DFT results

compound; symmetry; case; functional; remark; result; measured
orthorhombic MnFe8Pd2Ni; Pmm2, No. 25; -1.2% uniaxial strain parallel to [001]; MACE-MPA-0 (machine-learned potential); -; "strain-induced change in total energy 0.386 meV per atom; stress along the uniaxial loading direction (positive for tension) -0.815 GPa"; -
monoclinic MnSn2O2Cl2; C2/m, No. 12; parallel spins; B3LYP; -; total magnetic moment per atom 0.71 μB/atom; -
rhombohedral BiInCl6; R-3, No. 148; -; PET-OMat-S+D3(BJ) (machine-learned potential); -; heat of formation -1.31 eV per atom; -
orthorhombic CaMgTi2O6; Pmn2_1, No. 31; -; PBEsol; -; heat of formation -3.13 eV per atom; -
orthorhombic Tl3AgH4; Imm2, No. 44; same cell size and shape as Cs3AgH4; PBEsol; -; electron effective mass 0.52 m_0; -
vacancy-ordered double perovskite Rb2PdBr6; Fm-3m; -; PET-OMat-S+D3(BJ) (machine-learned potential); -; B_0 17 GPa; -
Zr4Pd4In2BiSb; I-4; +1.5% biaxial strain in the (001) plane; PBEsol; -; "strain-induced change in total energy 5.514 meV per atom; ⟨σ_∥⟩ (tension positive) 2.754 GPa"; -
monoclinic Na2MnSnO4; P2/m, No. 10; AFM stacking of FM (010) layers; r2SCAN; -; total magnetic moment per atom 0.00 μB/atom; -
monoclinic Fe2Ni3Pd4; C2/m, No. 12; -; PBEsol; -; total magnetic moment per atom 1.01 μB/atom; -
tetragonal Sc2NiGa; P4/mmm, No. 123; -; PBEsol; -; "DOS within ~0.2 eV of E_F 0.603 states/eV per atom; average band velocity magnitude at E_F 3.718 10⁵ m/s; polycrystalline Poisson's ratio ν (Hill average) 0.304; polycrystalline P-wave velocity 5.445 km s⁻¹; v_t (polycrystal) 2.887 km s⁻¹; Debye temperature Θ_D from the average sound velocity 375.4 K"; -
monoclinic C2H8FN4O4P; Cc, No. 9; external pressure of 3 GPa; r2SCAN+D3(BJ); -; lowest Γ-point phonon frequency excluding acoustic modes (imaginary reported as negative) 36.95 cm⁻¹; -
tetragonal Cs2NaSbO4; I-4, No. 82; external pressure of 2 GPa; HSE06; -; calculated bandgap 4.64 eV; -
cubic Mn23B6; Fm-3m, No. 225; external pressure of 1.5 GPa; SevenNet-l3i5 (machine-learned potential); -; B_0 266 GPa; -
tetragonal PbMoO4; I4_1/amd, No. 141; -; LDA; -; electron effective mass 0.84 m_0; -
orthorhombic WCoNi2Si5; Imm2, No. 44; -; SOGGA11; -; heat of formation -0.21 eV per atom; -
tetragonal CuGeOS; P4/nmm, No. 129; -; r2SCAN; -; DOS within ~0.2 eV of E_F 0.334 states/eV per atom; -
orthorhombic RbTaF6; Cmme, No. 67; external pressure of 2.5 GPa; rVV10; -; "lattice parameter a 7.339 Å; cell length b 9.963 Å; c 6.605 Å; crystallographic density D_x 5.231 g/cm3; average nearest-neighbour interatomic distance 2.113 Å"; -
rhombohedral Sr8Ir4Fe3Co; R3m, No. 160; -; SevenNet-0 (machine-learned potential); -; V/N 33.3 A^3/atom; -
monoclinic Mg2Mn2S3Se; Cm, No. 8; +1% uniaxial strain parallel to [001]; PBEsol+DMFT; -; "maximum PM-phase persistent d-shell moment 4.802 Bohr magnetons; max. d-shell μ_inst 4.823 Bohr magnetons"; -
trigonal Ta3CrAl2C2; P3m1, No. 156; under biaxial strain of +1% in the (0001) plane; HSE06; -; "DOS within ~0.2 eV of E_F 0.280 states/eV per atom; strain-induced change in total energy 3.216 meV per atom; ⟨σ_∥⟩ (tension positive) 3.803 GPa"; -
tetragonal SnPbSeTe; P4/nmm, No. 129; under biaxial strain of -0.75% in the (001) plane; rev-vdW-DF2; -; ε_⊥ (normal to the (001) plane) 0.046 %; -
orthorhombic Li2Ba2BiSb; Imma, No. 74; under biaxial strain of -2% in the (001) plane; HSE06; -; V/N 31.0 A^3/atom; -
orthorhombic Hf3AlP; Cmcm, No. 63; -; PET-OMat-S (machine-learned potential); without LO-TO splitting; top zone-centre optical mode 441 cm⁻¹; -
monoclinic NaMg2AlSeS3; Cm, No. 8; under biaxial strain of +1% in the (010) plane; HSE06+BSE; -; refractive index n at 589 nm with electron-hole interaction 2.302; -
Ga3PAs2; I-4m2; -; r2SCAN; -; heat of formation -0.47 eV per atom; -
trigonal HfTi2C2; P3m1, No. 156; -; LAK; -; DOS within ~0.2 eV of E_F 0.340 states/eV per atom; -
orthorhombic Cs2TiBr4I2; Immm, No. 71; -; M08-HX; -; calculated bandgap 5.08 eV; Cs2TiBr4I2 (alloy, Fm-3m): optical gap = 1.13 eV (indirect optical onset)
monoclinic SnZn2SeS2; C2/m, No. 12; -; HSEsol+SOC; -; calculated smallest direct gap 0.793 eV; -
hexagonal LaFe2Ge; P6_3/mmc, No. 194; -; r2SCAN; -; B_0 81 GPa; -
InSn3; I-42d; -; r2SCAN; -; heat of formation 0.09 eV per atom; -
tetragonal FePdMn2N; P4/mmm, No. 123; -; LDA (VWN); -; "DOS within ~0.2 eV of E_F 1.147 states/eV per atom; spin polarisation in the vicinity of the Fermi level -4.79 %; maximum site-projected spin moment 2.338 Bohr magnetons"; -
tetragonal CoNiAl2; I4/mmm, No. 139; -; PBEsol; -; "reflectance (589 nm) 40.73 %; refractive index n (λ = 589 nm) 2.364; extinction coefficient κ (λ = 589 nm) 2.154; refractive index n (λ = 193 nm) 1.996; extinction coefficient κ (λ = 193 nm) 2.465"; -